Task: estimate the PET-OMat-S (machine-learned potential) result for PtCoNi2 (R3m) (remark: without LO-TO splitting).
Answer: highest Γ-point phonon frequency 276 cm-1

Task: estimate the PET-MAD-S 1.6 (machine-learned potential) result for Ga2AlAs2Sb (I-4m2) (+1% biaxial strain in the (001) plane, other dimensions held).
Answer: softest optical mode frequency at q = 0 (negative if unstable) 70.76 cm-1

Q: What does r2SCAN give for Rb2Al2SO3 (R-3m) (remark: doubtful: it includes the strain energy of another functional's geometry)?
A: The E_form is -2.47 eV atom⁻¹.

Measurements on unstrained CdSnP2 (chalcopyrite, I-42d) find a density of 4.853 g/cm³ (X-ray).
Task: estimate the PBEsol result for CdSnP2 (R3m) (+0.75% uniaxial strain along [0001]).
Answer: a 4.160 Å, c-axis lattice parameter 20.36 Å, theoretical density 4.785 g cm⁻³, mean nearest-neighbour distance 2.503 Å, shortest center-to-vertex distance in the Cd coordination polyhedron 2.487 Å and maximum distance from Cd to its first-shell neighbors 2.638 Å

Task: estimate the PBE result for A15 V3Au.
Answer: electronic DOS in a window of about ±0.2 eV centered on the Fermi energy 1.809 states/eV per atom

Task: estimate the optB88-vdW result for Ni3Sn2Sb2 (C2/m) (-1% biaxial strain in the (100) plane).
Answer: electronic DOS in a window of about ±0.2 eV centered on the Fermi energy 0.473 states/eV per atom, elastic strain energy 1.601 meV atom⁻¹ and mean in-plane normal stress in the tension-positive convention -1.287 GPa

Q: What does PBE+D3 give for cadmium sulfide (CdS) (P-6m2) (remark: doubtful)?
A: The electronic DOS in a window of about ±0.2 eV centered on the Fermi energy is 0.140 states/eV per atom.

Task: estimate the PET-OMAD-S (machine-learned potential) result for cubic Laves phase lanthanum dialuminide (at 3 GPa).
Answer: softest optical mode frequency at q = 0 (negative if unstable) 88.34 cm-1

Experimentally, PbO (P4/nmm) has c = 5.023 Å (300 K, diffraction).
Q: What does r2SCAN+D3(BJ) give for alpha-PbO (P4/nmm) (remark: doubtful)?
A: The c-axis lattice parameter is 5.033 Å.

Task: estimate the PBEsol result for Sr2ScReO6 (Fm-3m) (+1.5% biaxial strain in the (001) plane).
Answer: volume per atom 13.0 Å³/atom

Task: estimate the PBE result for Al3P2Sb (P3m1).
Answer: theoretical density 3.095 g cm⁻³, mean nearest-neighbour distance 2.429 Å, a 4.053 Å, c-axis lattice parameter 9.979 Å and ⟨d_NN⟩ (Al site, 4-fold coordination) 2.490 Å

Q: What does PBE give for LiTiO3 (P4mm)?
A: The E_form is -2.21 eV atom⁻¹.

Task: estimate the GW (G0W0 from LDA) result for Ga2AlP3 (P3m1) (+1% biaxial strain in the (11-20) plane).
Answer: calculated lowest direct bandgap 2.333 eV

Q: What does PBE+D3(BJ) give for HfSnS2Se2 (P2/m)?
A: The DOS(E_F) is 0.144 states/eV per atom, the isotropic shear modulus μ (Hill approximation) is 19.16 GPa and the polycrystalline Young's modulus (Hill) is 48.59 GPa.

In experiments on SnO2 (P42/mnm), the band gap is 3.6 eV (bulk).
Task: estimate the GW (G0W0 from PBE) result for tin dioxide (SnO2) (P4_2/nmc).
Answer: calculated E_g 1.90 eV

Q: What does r2SCAN give for Sr2TiHfO6 (I4/m) (remark: doubtful: it includes the strain energy of another functional's geometry)?
A: The E_form is -3.61 eV atom⁻¹.